monoclinic CuBSSe (Cc), (010) slab, 3.6 Å film; DFT (r2SCAN); surface energy per unit area: 0.22 J/m^2
NiPd5Fe2 (I4/mmm); EAM (force field); G_VRH: 55.81 GPa; aggregate Young's modulus Y (VRH): 152.1 GPa; largest normal-mode wavenumber at the simulation cell's Brillouin-zone center: 246.3 cm^-1; alloy formation enthalpy from the Pm-3m parent compounds Ni3Fe and Pd3Fe: 20.32 meV per atom; isotropic Poisson ratio (VRH): 0.363; polycrystalline longitudinal elastic wave velocity v_l: 4.929 km s⁻¹
cubic PdHg (P213), (110) slab, 11.0 Å film; hybrid DFT (HSE06); E_vac − E_F: 4.42 eV
trigonal ordered CdS0.375Se0.625 (P3m1), neutral Vac_{Cd} (site 5 of 8), 48-atom cell, from the pure elements; PET-OMat-S (machine-learned potential); E_f: 3.08 eV
AlGa4N3As2 (P1); PBE0 (remark: doubtful: it includes the strain energy of another functional's geometry); alloy formation enthalpy from the C2 parent compounds Ga5N3As2 and Al5N3As2: 9.129 meV per atom
monoclinic Lu4Te3S2O2 (C2); B1WC (remark: doubtful: the k-mesh, or the interpolation on it, may be too coarse); lowest photon energy hν with α ≥ 10 μm⁻¹: 1.909 eV; spectral reflectance at 589 nm: 38.82 %; real part of the complex refractive index at 589 nm: 3.707; 589 nm extinction coefficient: 1.442
rhombohedral MgCN2 (R-3m), Rh_{Mg}, 1 in 16; HSE06+SOC; computed largest gap near E_F: 1.715 eV; computed energy of the lowest unoccupied state relative to the highest occupied state: 1.381 eV; M_tot per cell: 1.001 μ_B; highest spin moment of any atom: 0.702 μ_B; maximum absolute m_orb over all atomic sites: 0.007 μ_B
monoclinic Pb3Sn2S5 (C2/m), P_{S} (next to 6 Pb), 1 in 15; DFT (r2SCAN); computed energy of the lowest unoccupied state relative to the highest occupied state: 0.000 eV
triclinic La6Sn2Te3S (P-1); hybrid DFT (HSE06); electronic density of states near the Fermi level (within about 0.4 eV): 0.338 states/eV per atom
Nb3MoCu2Al6 (P3m1); DFT (PBEsol); atomic volume: 14.6 Å3/atom
Ta2Ni3 (P4/nmm), (100) surface, 9.4 Å film; HSEsol; electronic density of states near the Fermi level (within about 0.2 eV): 0.541 states/eV per atom
zincblende MgSe (F-43m), Ca_{Mg}, 1 in 27; DFT (r2SCAN); lattice parameter a: 5.970 angstrom; avg. dopant–NN distance (4 neighbors): 2.776 angstrom; lattice volume change on a per-atom basis: 1.151 %
rhombohedral In7P3As4 (R3m), neutral Vac_{In} (site 2 of 7), 42-atom cell; hybrid DFT (HSE06) (remark: doubtful: a hybrid seldom loses a moment, so this one has probably kept a false state from its start); computed energy of the lowest unoccupied state relative to the highest occupied state: 0.000 eV; M_tot per cell: 0.000 μ_B; highest spin moment of any atom: 0.459 μ_B
trigonal Sc3AgAl3Ge2 (P31m), neutral Sc_{Al}, 27-atom cell, from the pure elements; DFT (LDA) (remark: doubtful: it includes the strain energy of another functional's geometry); E_f: 0.03 eV
Ca2Pd4InSn, (10-10)-oriented film, about 8 Å thick, with Sr for the outermost Ca; DFT (r2SCAN) (remark: doubtful); electronic density of states near the Fermi level (within about 0.2 eV): 0.442 states/eV per atom
monoclinic Sc3Te2Se2 (C2/m); OFR2; electronic density of states near the Fermi level (within about 0.2 eV): 0.352 states/eV per atom
orthorhombic Ca2Ag4Al5 (Fmmm), Cd_{Al} (site 3 of 3), 1 in 15; hybrid DFT (HSE06); substitution energy E_sub: 0.06 eV
monoclinic CaIn3Bi2 (C2/c), (001) slab, 13.2 Å film; DFT (PBEsol); electronic density of states near the Fermi level (within about 0.2 eV): 0.439 states/eV per atom
hexagonal Y5Sb3 (P63/mcm), La_{Y} (15-fold site), 1 in 20; PET-MAD-S 1.6 (machine-learned potential); substitution energy E_sub: 0.14 eV
orthorhombic Co2Pt2Cu (Imm2), (010) slab, 5.4 Å film; HISS; magnetization M: 0.96 μ_B/atom
monoclinic La6Te3SeS2 (C2/m), (010) slab, 12.9 Å film; DFT (PBEsol); computed bandgap energy: 0.00 eV
delafossite YCuO2 (R-3m); hybrid DFT (HSE06); computed largest gap near E_F: 3.931 eV; computed energy of the lowest unoccupied state relative to the highest occupied state: 3.931 eV; vs experimental value: YCuO2 (phase not stated): optical gap = 3.5 eV
orthorhombic Zr3Ga5 (Cmcm), (100) slab, 8.8 Å film; r2SCAN+SOC; electronic density of states near the Fermi level (within about 0.2 eV): 0.493 states/eV per atom
tetragonal MgZnGe2P4 (I-4); PET-OMat-S (machine-learned potential); stiffness matrix element C44: 51.30 GPa; largest normal-mode wavenumber at the simulation cell's Brillouin-zone center: 386.0 cm^-1; isotropic Poisson ratio (VRH): 0.259; polycrystalline longitudinal elastic wave velocity v_l: 5.882 km s⁻¹; aggregate shear-wave velocity V_S: 3.355 km s⁻¹; Θ_D (elastic): 399.0 K
rhombohedral SrMgPdZn (R3m); DFT (PBEsol); electronic density of states near the Fermi level (within about 0.4 eV): 0.494 states/eV per atom
tetragonal Ba2AuIn4Ge3 (P-4m2), Hg_{In} (site 3 of 3), 12.5% Hg; vdW-DF3-opt2; electronic density of states near the Fermi level (within about 0.4 eV): 0.420 states/eV per atom
LiI (Fm-3m), Se substituting for I, 1 in 27; DFT (LDA); computed largest gap near E_F: 3.885 eV; computed energy of the lowest unoccupied state relative to the highest occupied state: 0.000 eV; vs experimental value: undoped LiI (Fm-3m): band gap = 6.4 eV
monoclinic Ca2ScMoO6 (C2/m), N_{O} (4-fold site), 16.7% N; hybrid DFT (HSE06); M_tot per cell: 0.000 μ_B; highest spin moment of any atom: 0.000 μ_B
chalcopyrite CuAlSe2, Sn_{Se}, 1 in 16; DFT (PBEsol); substitution energy E_sub: 2.86 eV
Y4SeS2 (R-3m); DFT (r2SCAN); atomic volume: 24.2 Å3/atom
Pb2CoTeO6 (C2/m); PBEsol+DMFT; max. long-lived d moment (PM state): 2.859 μ_B; max. d-shell μ_inst: 2.887 μ_B
CaAu10Ag2 (P-1), neutral Ag interstitial, 26-atom cell, from the pure elements; hybrid DFT (HSE06) (remark: doubtful: it includes the strain energy of another functional's geometry); E_f: 0.67 eV